Within r2SCAN, Mg3HgTl2 (space group P63/mmc) is found to have a formation energy of -0.09 eV per atom. CuFe2(CN)3 (space group Cmc21) was studied in r2SCAN, where its net magnetic moment equals 0.67 μB per atom. Mn2FeF6 (space group P4_2/mnm, no. 136) was studied in r2SCAN+U, where its volume equals 12.9 Å³ per atom. Within r2SCAN+U+rVV10, Li4MnCl5 (space group P4/nmm) is found to have a formation energy of -1.78 eV per atom. La3Au3Sb4 (space group I-43d) (compare: elements) was studied in PBEsol, where its band gap in PBEsol equals 0.58 eV. Measurements on La3Au3Sb4 (I-43d) find a band gap of 0.15 eV (polycrystal, optical reflectivity). CuScTiS4 (space group Imma) was studied in PBE, where its net magnetic moment equals 0.00 μB per atom. Within LAK, half-Heusler LiZnP is found to have a formation energy of -0.67 eV per atom. Ba2NiF6 (space group I4/mmm, no. 139) was studied in r2SCAN+rVV10, where its formation energy equals -3.61 eV per atom. Lu2TcO5 (space group C2/m) was studied in r2SCAN, where its density equals 8.66 g/cm³ and its cohesive energy equals 6.70 eV/atom. Within r2SCAN+U+rVV10, Tl3MoCl5 (space group Aem2, no. 39) is found to have a largest atomic moment of 2.63 μB, a magnetisation of 0.00 T and a lead of parallel spins over the best other order of -164.7 meV per magnetic atom. Zn2MnPd2O8 (space group C2/m) was studied in r2SCAN+rVV10, where its volume equals 10.8 Å³ per atom. Within r2SCAN, Co12Pt3In (space group Im-3m) is found to have a volume of 12.4 Å³ per atom. Within PBE, La2LuMnO6 (space group P2_1/c, no. 14) is found to have a density of 7.33 g/cm³, an energy above competing phases of 65 meV/atom and a cohesive energy of 6.51 eV/atom. Heusler ScPd2Al (space group Fm-3m) was studied in r2SCAN, where its volume equals 15.9 Å³ per atom. Within r2SCAN+rVV10, MnF3 (space group C2/c, no. 15) is found to have a formation energy of -2.87 eV per atom. Experimentally, MnF3 (C2/c) has a formation enthalpy of -261 kcal/mol (298.15 K). Within r2SCAN+rVV10, PbCuTeO4 (space group Cc, no. 9) is found to have a density of 7.36 g/cm³, an energy above competing phases of 56 meV/atom and a cohesive energy of 4.09 eV/atom. Within r2SCAN, YPaB8 (space group Cmmm) is found to have a net magnetic moment of 0.00 μB per atom. Within PBE, Y2Cu6Be11 (space group R-3m, no. 166) is found to have a density of 5.07 g/cm³, an energy above competing phases of 27 meV/atom, a cohesive energy of 3.88 eV/atom and a states at Fermi level of 0.28 per eV per atom. Sc3Pd2Pt4Ga3 (space group P-3m1, no. 164) (no spin) was studied in PBE, where its density equals 11.27 g/cm³, its cohesive energy equals 5.09 eV/atom and its states at Fermi level equals 0.48 per eV per atom. Within PBEsol, Rh3TiTe6 (space group P-31c) is found to have a volume of 22.5 Å³ per atom. Within r2SCAN+rVV10, BaNiC2 (space group P4/nmm, no. 129) is found to have a density of 4.42 g/cm³, an energy above competing phases of 28 meV/atom and a cohesive energy of 5.74 eV/atom. Within r2SCAN, Ca2PtH4 (space group I4/mmm, no. 139) is found to have a volume of 12.2 Å³ per atom. beta-TaON (space group P21/c) was studied in an optimally tuned hybrid (PBE-based), where its tuned share of exact exchange at short range equals 15.5 % and its spread of the Wannier function that it's tuned on equals 1.88 Å². CrCo (space group P4/mmm, no. 123) was studied in PBE, where its volume equals 10.9 Å³ per atom. Within r2SCAN+rVV10, Li3GaP2 (space group Cmce, no. 64) (gap: HSE06, wavelength: 589, thickness: 500) is found to have a theoretical Kane energy of the transition across the least direct gap of 0.00 eV. RbCoF4 (space group P2_1/c, no. 14) (transition: Néel) was studied in r2SCAN linear response, where its Curie-Weiss temperature by linear response equals -354 K, its magnon bandwidth by linear response equals 52 meV and its magnon speed by linear response equals 21.2 km/s. Cs2PbF6 (space group P-3m1) was studied in DD-r2SCANH with spin-orbit coupling, where its excess of the least direct gap over the band gap by DD-r2SCANH equals 0.00 eV. Hf2NbB4N (space group P6_3/mmc, no. 194) (temperature: 1600) was studied in PET-MAD, where its mean linear thermal expansion from 300 K to 1600 K in dynamics under a universal potential equals 8.5 10⁻⁶/K and its largest less least expansion among the cell's axes, from 300 K to 1600 K, in dynamics under a universal potential equals 3.1 10⁻⁶/K. KVHCl2 (space group Cmcm) was studied in HSE06, where its theoretical band gap equals 4.11 eV. Within r2SCAN+rVV10, KNiH3 (space group Pm-3m, no. 221) is found to have a volume of 9.6 Å³ per atom. TiAl2Ge (space group I4/mmm, no. 139) was studied in r2SCAN, where its formation energy equals -0.38 eV per atom. Within r2SCAN+U+rVV10, CaV2O5 (space group Cmcm) is found to have a formation energy of -2.72 eV per atom.